Calculated properties

PBEsol gives the polar Pca2₁ phase of HfO₂ with 6.25 cat.% Sc and compensating vacancies on 1.56% of O sites ((111) film at +2% biaxial strain, one quasi-random Hf30Sc2O63 cell) (remark: not checked against measurements) a lattice constant a of 5.264 Å, a lattice constant b of 5.055 Å and a lattice constant c of 5.090 Å.
PBEsol predicts that Hf₀.₅Zr₀.₅O₂ (Pca2₁) doped with Ce at 6.25% of the cation sublattice ((111) film at -1% biaxial strain, one quasi-random Hf15Zr15Ce2O64 cell) (remark: not checked against measurements) has a lattice constant a of 5.231 Å, a lattice constant b of 5.049 Å and a lattice constant c of 5.074 Å.
PBEsol gives hexagonal LaRh₃Si₂ in P6/mmm, No. 191 (remark: the lattice has imaginary phonons at 295 K in one or more functionals) a lattice constant a of 5.5689 Å and a lattice constant c of 3.639 Å.
LDA gives zb-AlN:Ca,Zr with Ca on 16.7% and Zr on 16.7% of cation sites (stress-free, one quasi-random Al32Ca8Zr8N48 cell) (remark: not checked against measurements) a lattice constant a of 4.568 Å.
r2SCAN predicts that L12 Cu₃Au in Pm3̄m, No. 221 has a lattice constant a of 3.7339 Å. Experiment gives Cu3Au (Pm-3m) a = 3.745 Å.
LDA predicts that AlN, layered hexagonal, buckling suppressed by constraint, cation-site dopants Mg (16.7%) and Ta (8.33%) (clamped to the wurtzite phase's (0001) plane at +2% biaxial strain, one quasi-random Al36Mg8Ta4N48 cell) (remark: not checked against measurements) has a lattice constant a of 3.227 Å and a lattice constant c of 4.293 Å.
PBEsol predicts that Hf₀.₇₅Zr₀.₂₅O₂, polar orthorhombic Pca21 structure, O sublattice 6.25% vacant with no charge compensation (stress-free, one quasi-random Hf24Zr8O60 cell) (remark: not checked against measurements) has a lattice constant a of 5.227 Å, a lattice constant b of 5.024 Å and a lattice constant c of 5.017 Å.
r2SCAN predicts that magnesium- and niobium-codoped wurtzite GaN, with 25% and 12.5% of cation sites occupied, respectively (stress-free, one quasi-random Ga30Mg12Nb6N48 cell) (remark: not checked against measurements) has a lattice constant a of 3.267 Å and a lattice constant c of 5.229 Å.
r2SCAN gives Si-doped wurtzite AlN with Si on 6.25% of cation sites and charge-compensating vacancies on 2.08% of cation sites ((0001) film at +3% biaxial strain, one quasi-random Al44Si3N48 cell) (remark: not checked against measurements) a lattice constant a of 3.191 Å and a lattice constant c of 4.884 Å.
r2SCAN+rVV10 predicts that boron- and lutetium-codoped wurtzite AlN, with 16.7% and 16.7% of cation sites occupied, respectively (stress-free, one quasi-random Al32B8Lu8N48 cell) (remark: not checked against measurements) has a lattice constant a of 3.157 Å and a lattice constant c of 4.919 Å.
r2SCAN predicts that cubic Cu₂HfIn in Fm3̄m, No. 225 has a lattice constant a of 6.350 Å. As measured, it has a = 6.351 Å (single crystal, single-crystal X-ray diffraction).
r2SCAN+rVV10 gives zinc blende Ga0.75Sc0.25N with Lu on 8.33% of the cation sites (stress-free, one quasi-random Ga32Sc12Lu4N48 cell) (remark: not checked against measurements) a lattice constant a of 4.633 Å.
PBEsol gives cubic zinc-blende AlN with 4.17% of the cations substituted by Er (stress-free, one quasi-random Al46Er2N48 cell) (remark: not checked against measurements) a lattice constant a of 4.410 Å.
LDA gives In-substituted GaN in the layered hexagonal phase, kept flat, with In at 50% cation-site occupancy (stress-free, one quasi-random Ga24In24N48 cell) (remark: not checked against measurements) a lattice constant a of 3.485 Å and a lattice constant c of 4.802 Å.
LDA gives oxygen-deficient Mg-doped rutile TiO₂ (1 Ti-site Mg and 1 O vacancy in 8 f.u.) (lowest arrangement found, (110) film clamped to the lattice of MoO2, space group P1, the ideal rutile cell's axes a ≤ b) (remark: not checked against measurements; for one orientation of the dopants) a lattice constant a of 4.733 Å, a lattice constant b of 4.747 Å, a lattice constant c of 2.758 Å, a volume per formula unit of 30.99 Å³ and a largest deviation of a cell angle from 90° of 0.3 degrees.
LDA predicts that GaN, layered hexagonal, buckling suppressed by constraint, cation-site dopants Ca (8.33%) and Ge (8.33%) (stress-free, one quasi-random Ga40Ca4Ge4N48 cell) (remark: not checked against measurements) has a lattice constant a of 3.348 Å and a lattice constant c of 4.576 Å.